Crystal	Symmetry	Case	Theory	Result	measured
ScNi4Sn	F-43m	compare: elements	GGA-PBEsol	volume in PBEsol 13.15 Å³ per atom; formation energy in PBEsol -0.446 eV per atom	volume 13.67 Å³/atom (diffraction)
Hg2H3F3O2	#4	(0 0 1)-oriented surface	r²SCAN+rVV10	semilocal electron affinity 5.19 eV; semilocal ionisation energy 7.02 eV	-